First-principles data

| crystal | symmetry | method | result | measured |
|---|---|---|---|---|
| BIBO (bismuth triborate) | - | HSE06+D3 | calculated min. direct gap 5.95 eV; calculated band gap in the presence of spin-orbit coupling 4.91 eV; theoretical density 5.08 g/cm³; decomposition energy (negative if stable) 36 meV per atom | band gap 4.55 eV (single crystal), density 4.9 g/cm³ |
| monoclinic Sr9B8O2N12S5 | C2 | r2SCAN+rVV10 | calculated E_gap 0.75 eV | - |